Computed values

MgTi₂O₅ (magnesium dititanate) (space group Pmmn); BEEF-vdW; computed minimum vertical band gap: 3.137 eV [lab value: MgTi2O5 (Cmcm): band gap = 3.6 eV (298 K)]
Ca₃SiO₅ (tricalcium silicate) (space group P4̄3m); r2SCAN meta-GGA (remark: doubtful: two programs disagree under PBEsol); ΔEf: -3.2 eV atom⁻¹ [lab value: Ca3SiO5 (phase not stated): formation enthalpy = -2931 kJ/mol (298 K)]
SrBa (space group Pm-3m); r²SCAN+D3(BJ)+SOC; average volume per atom: 59 Å³/atom
Ti₃La₄O₁₂ (space group R3̄), +0.75% biaxial strain in the (0001) plane; GGA-PBEsol; computed minimum vertical band gap: 2.925 eV [lab value: Ti3La4O12 (R-3): optical gap = 3.9 eV (at an unstated temperature, from a diffuse-reflectance Tauc plot, on a powder)]
HfSc₂N₂ (space group Immm); TM; density of electronic states g(E) within roughly 0.4 eV on either side of the Fermi level: 0.461 states/eV per atom
V₁₀NbTa (space group C2/m); r2SCAN meta-GGA; density of electronic states g(E) within roughly 0.4 eV on either side of the Fermi level: 1.524 states/eV per atom; maximum phonon frequency at Γ (simulation cell): 264.6 cm-1; NbV₅–TaV₅ mixing energy (P3̄m1 endmembers as reference): -0.742 meV per atom
GaAlPt₄Sc₆ (space group C2/m); GGA-PBEsol; density of electronic states g(E) within roughly 0.4 eV on either side of the Fermi level: 0.593 states/eV per atom; modulus of rigidity (Hill average): 38.15 GPa; polycrystalline Young's modulus (Hill): 103.3 GPa; maximum phonon frequency at Γ (simulation cell): 383.1 cm-1; Sc₃Pt₂Al–Sc₃Pt₂Ga mixing energy (Immm endmembers as reference): 0.891 meV per atom; Hill-averaged Poisson ratio: 0.354
Ca₂BaO₃ (space group Immm); GGA-PBEsol; ΔEf: -2.8 eV atom⁻¹
tetragonal YC2 (space group I4/mmm), -2% uniaxial strain along [110]; N12; average volume per atom: 13 Å³/atom [lab value: unstrained YC2 (I4/mmm): volume = 13.95 Å³/atom (diffraction)]
L12 CdPt₃, -0.8% biaxial strain in the (001) plane; GGA-PBEsol (remark: without LO-TO splitting); maximum zone-center phonon frequency (no LO-TO splitting): 197 cm-1
CuPtLa₂ (space group Amm2); GGA-PBEsol (remark: without LO-TO splitting); maximum zone-center phonon frequency (no LO-TO splitting): 136 cm-1
HfCo2ZnGe2 (space group P-3m1); vdW-DF2; density of electronic states g(E) within roughly 0.2 eV on either side of the Fermi level: 0.828 states/eV per atom